Computed values

Ca2AgSi3 (space group Fmmm) | r2SCAN | volume: 21 Å³ per atom [measured: volume = 21.55 Å³/atom (diffraction)]
NaLaS2 (space group I4_1/amd) | r2SCAN+rVV10 | shear modulus: 28 GPa | Young's modulus: 71 GPa
(110)-oriented In3Te surface (space group Imma) | RPBE | work function: 3.8 eV
rocksalt ZrN (space group Fm-3m), compare: structure | PBEsol against the same structure relaxed again | energy in PBEsol above the lower structure in its try's report: 3 meV per atom
NiPdSi (space group P-62m) | PBEsol | mean surface energy of the equilibrium shape: 1.95 J/m² | share of the equilibrium shape on its main form of face: 51.1 % | flatness of the equilibrium shape: 1.02 | elongation of the equilibrium shape: 1 | sphericity of the equilibrium shape: 0.96 | formation energy of a 5 nm particle: -0.511 eV per atom
PtSbI (space group Pmmn) | r2SCAN+rVV10 | density: 8.33 g/cm³ | energy above competing phases: -4 meV/atom | cohesive energy: 3.83 eV/atom | states at Fermi level: 0.23 per eV per atom
Hf2CSb (space group P6_3/mmc) | r2SCAN | theoretical band gap: 0.0 eV
(103)-oriented Y2Zr3Si4 surface (space group P4_12_12) | r2SCAN+rVV10 | surface energy: 2.0 J/m²
(110)-oriented Hf4NiGa surface (space group P4/mcc), without spin polarization | PBEsol | surface energy: 2.1 J/m²
Ni2InSbO6 (space group R3), temperature: 300 | Boltzmann equation in r2SCAN+rVV10 | mean width of the phonons, as a share of their frequency, at 300 K by the Boltzmann equation in r2SCAN: 1.31 % | share of the lattice thermal conductivity that is tunnelling between modes at 300 K by the Boltzmann equation in r2SCAN: 1.42 %
(120)-oriented ScInN2 surface (space group Pna2_1) | r2SCAN | surface energy: 1.6 J/m²
NaBaRhH6 (space group F-43m) | HSE06 | theoretical least direct gap: 4.37 eV
Ba2Cd2(PO4)2(TeO3) (space group P2_1/c) | r2SCAN | density: 5.06 g/cm³ | energy above competing phases: 20 meV/atom | cohesive energy: 4.92 eV/atom
HgCd4Te5 (space group R3m) | r2SCAN+rVV10 | volume: 35 Å³ per atom
(021)-oriented Ba(O2)2 surface (space group C2/c) | r2SCAN | surface energy: 0.3 J/m²
(010)-oriented AgCd2GaSe4 surface (space group Cm) | r2SCAN+rVV10 | semilocal electron affinity: 5.11 eV | semilocal ionisation energy: 5.27 eV
Sc2RhGa (space group P4/mmm) | r2SCAN+rVV10 | shear modulus: 45 GPa | Young's modulus: 120 GPa
Zr2SnC MAX phase (space group P63/mmc) | r2SCAN | density: 7.19 g/cm³ | energy above competing phases: -17 meV/atom | cohesive energy: 6.44 eV/atom | states at Fermi level: 0.39 per eV per atom [measured: density = 7.16 g/cm³ (211 MAX phase, theoretical density from lattice parameters)]
KRe2O4F7 (space group P2/c) | G0W0 with the Bethe-Salpeter equation (from r2SCAN) | theoretical optical gap by G0W0 and the Bethe-Salpeter equation: 3.33 eV | energy of the lowest direct exciton by G0W0 and the Bethe-Salpeter equation: 3.33 eV | theoretical binding energy of the exciton that the optical gap counts: 3.21 eV
Ca3Al3SbSi2O14 (space group P321) | HSE06 | theoretical least direct gap: 6.11 eV
SiAs4Se8 (space group P-4) | r2SCAN+rVV10 | density: 4.43 g/cm³ | energy above competing phases: 40 meV/atom | cohesive energy: 3.16 eV/atom
Cr2TeO6 (space group P4_2/mnm) | HSE06 | formation energy: -1.8 eV per atom
IrS4 (space group C2/m) | G0W0 with spin-orbit coupling | theoretical band gap: 2.0 eV
(112)-oriented LaRhC2 surface (space group P4_1) | r2SCAN | surface energy: 1.2 J/m²